First-principles data

At the G0W0 with the Bethe-Salpeter equation (from r²SCAN) level, wolframite-type MgWO4 (P2/c, no. 13) shows a computed optical gap by G0W0 and the Bethe-Salpeter equation of 4.33 eV, an energy of the lowest direct exciton by G0W0 and the Bethe-Salpeter equation of 4.36 eV and a computed binding energy of the exciton that the optical gap counts of 1.08 eV. Measurements on it find a band gap of 4.06 eV (wolframite, monoclinic).

At the r²SCAN+rVV10 level, ordered Ba0.25Sr0.75TiO3 (P4/mmm, no. 123) shows a density of 5.41 g/cm³, an energy above competing phases of 3 meV/atom and a cohesive energy of 6.60 eV/atom.

At the r2SCAN meta-GGA level, a neutral indium vacancy defect in ordered CuInTe0.5S1.5 (C2, no. 5) (in the indium-rich limit) shows a defect formation energy of 2.67 eV.

According to r²SCAN+rVV10, ZnSnSbP (I212121) has a computed band gap of 0.15 eV.